* CaZn2P2 (P-3m1): GLLB-SC calculated direct gap E_g,dir 1.647 eV
* BiSbS3 (Cm, #8), nanosheet, layer count 1: PBE+D3(BJ) average distance from each atom to its closest neighbor 2.563 angstrom, vertical height h between the lowest and highest atoms 6.632 angstrom, a 3.829 angstrom, unit cell dimension b 14.19 angstrom
* CoAuIn2Al2 (R-3m, #166): r2SCAN near-Fermi-level density of states (DOS, window half-width ≈ 0.2 eV) 0.490 states/eV per atom
* BiSb3Se2S4 (Cm, #8): PET-OMAD-S+D3(BJ) (machine-learned potential) isotropic shear modulus μ (Hill approximation) 22.49 GPa, Young's modulus E in the Hill approximation 58.19 GPa, highest Gamma-point phonon wavenumber of the calculated cell 263.3 cm^-1, Hill-averaged Poisson ratio 0.294
* Ag2In5, slab cut parallel to the (001) plane, ~7 Å slab cut parallel to {210} of the cubic parent structure, with Au occupying the outermost In sites: r2SCAN (remark: doubtful) near-Fermi-level density of states (DOS, window half-width ≈ 0.2 eV) 0.346 states/eV per atom
* filled skutterudite LaFe4P12, neutral P vacancy defect, supercell size: 34 atoms: PBE near-Fermi-level density of states (DOS, window half-width ≈ 0.4 eV) 0.230 states/eV per atom
* alpha-GeSe (Pnma), sheet, 1 layer: rev-vdW-DF2 electron affinity (EA) 3.54 eV [observed: GeSe (Pnma): electron affinity = 4.27 eV (ionisation energy less the band gap)]
* cinnabar CdTe (P3121), (10-10) surface, 17.0 Å film: PBE+D3 electron affinity (EA) 3.86 eV [observed: CdTe (zinc blende, F-43m): electron affinity = 4.3 eV]
* InAl2N3 (P3m1, #156), neutral Al vacancy defect (site 4 of 4), 48-atom supercell, elemental reference states: AM05 (remark: doubtful: it includes the strain energy of another functional's geometry) E_f 8.05 eV
* breithauptite (NiSb) (P63/mmc), (10-10) surface, 6.8 Å film: r2SCAN E_vac − E_F 4.77 eV
* LiB3C3 (Amm2): PBE+D3(BJ) near-Fermi-level density of states (DOS, window half-width ≈ 0.4 eV) 0.327 states/eV per atom
* CaV2O6 (calcium metavanadate) (C2/m, #12): PBEsol a 10.33 angstrom, unit cell dimension b 3.620 angstrom, unit-cell parameter c 7.172 angstrom, density 3.019 g cm⁻³, average distance from each atom to its closest neighbor 1.777 angstrom, ∠(a, c) of the conventional cell 102.5 degrees [observed: a = 10.049, b = 3.671, c = 7.033 Å (powder XRD, on the paper's own axes)]
* Ba3SrZr2O8 (Amm2): PBEsol (remark: doubtful) m_e* 0.52 m0
* MnS (manganese(II) sulfide) (R-3m, #166): r2SCAN+rVV10 largest single-site spin moment (m_max) 4.332 μ_B [observed: MnS (α, Fm-3m): ordered moment = 5 μB (for Mn, low temperature, neutron diffraction)]
* (10-10) ReRu surface (P-3m1, #164), film thickness 4.8 Å: PBE E_vac − E_F 4.76 eV
* BaSrMn2O6 (P63/mmc), neutral Ba vacancy, 40-atom cell, from the pure elements: AM05 (remark: not the ground state; doubtful: it includes the strain energy of another functional's geometry) E_f 7.85 eV
* Ta2Se (P4/nmm, #129): r2SCAN+D3(BJ) near-Fermi-level density of states (DOS, window half-width ≈ 0.4 eV) 0.512 states/eV per atom
* Ga8GeAs7 (P-4m2), far pair: SevenNet-0 (machine-learned potential) pair interaction energy E_int (negative values indicate attraction) 0.024 eV
* Sc2GaAlO6 (R3, #146), neutral antisite Al on the Ga sublattice, supercell size: 40 atoms: LDA average outward displacement of the defect's nearest neighbors -0.054 angstrom, maximum host-atom displacement 0.063 angstrom
* HfZr2Se6 (R-3, #148), nanosheet, layer count 1: PBE+D3(BJ) cleavage energy 0.44 J/m²
* Pb2ZrTiO6 (PZT 50/50) (P4mm, #99): HSE03 calculated largest gap near E_F 2.668 eV, calculated gap between the highest occupied and lowest unoccupied levels 2.668 eV
* GeBiSbTe4, Hf substituting for Sb in a sheet, 1 in 4: SevenNet-l3i5 (machine-learned potential) substitution energy -1.42 eV
* (10-10) CoPd surface (P-3m1, #164), film thickness 9.1 Å: PET-OMat-S (machine-learned potential) surface energy γ 1.50 J/m²
* (010) ordered Ge0.5Si0.5O2 surface (P21/c, #14), film thickness 8.6 Å: HSE06@PBE calculated band gap 4.89 eV
* ordered GaSe0.25S0.75 (P3m1, #156), neutral Ga vacancy defect (site 3 of 4), 32-atom supercell, elemental reference states: PBE+D3(BJ) E_f 3.47 eV
* In2GaAl2P5 (Cm), neutral P vacancy (site 1 of 5), 30-atom cell: r2SCAN+rVV10 (remark: doubtful: the moment doesn't fit the electron count, so bands are partly filled on this k-mesh) M_tot per cell 0.628 μ_B, largest single-site spin moment (m_max) 0.048 μ_B
* (010) TiVO4 surface (Pmn21, #31), film thickness 3.7 Å: PBE surface energy γ 0.40 J/m²
* PdCoIr2Si8 (Cmmm, #65), Pt substituting for Ir, substitution level 1/4: LDA substitution energy 0.01 eV
* Ti2CN (R-3m, #166), +1.5% biaxial strain in the (0001) plane ({111} of the parent cubic lattice): LDA near-Fermi-level density of states (DOS, window half-width ≈ 0.4 eV) 0.315 states/eV per atom
* zinc-blende GaP (F-43m), (110) surface, 7.7 Å film: r2SCAN electron affinity (EA) 4.15 eV [observed: electron affinity = 3.74 eV ((110) face, photoemission ionisation energy less the band gap)]
* ordered Hf0.75Zr0.25O2 (P21, #4): LDA hole eff. mass (directional harmonic avg.) 3.568 m0
* (001) MoPt2 surface (Immm, #71), film thickness 8.3 Å: PBEsol E_vac − E_F 5.52 eV